PET-OMAD-S (machine-learned potential) predicts that ZrMo2 Laves phase has a bulk elastic modulus of 177 GPa. As measured, it has a bulk modulus of 200.4 GPa (C15 Laves, polycrystal, sample with 5% Mo, corrected for porosity, ultrasonic pulse-echo).

DFT (PBEsol) gives CuPt-ordered InP0.5As0.5 (R3m, No. 160) a bulk elastic modulus of 61 GPa.

SevenNet-l3i5 (machine-learned potential) predicts that ZrMoN2 (P-6m2, No. 187) has a bulk elastic modulus of 305 GPa.

PET-OMAD-S (machine-learned potential) predicts that CsCl-type OsSi has a bulk elastic modulus of 286 GPa.

r2SCAN meta-GGA gives WVN2 (P-6m2) a bulk elastic modulus of 369 GPa.

DFT (PBEsol) gives scheelite-type SrMoO4 (I41/a) a bulk elastic modulus of 72 GPa. Experiment gives SrMoO4 (I41/a) a bulk modulus of 71 GPa (scheelite, powder, 300 K, high-pressure x-ray diffraction).

DFT (PBEsol) gives ordered Mg0.5Cd0.5Se (P3m1, No. 156) a bulk elastic modulus of 50 GPa.

DFT (PBE) predicts that BeZnS2 (P-4m2, No. 115) has a bulk elastic modulus of 81 GPa.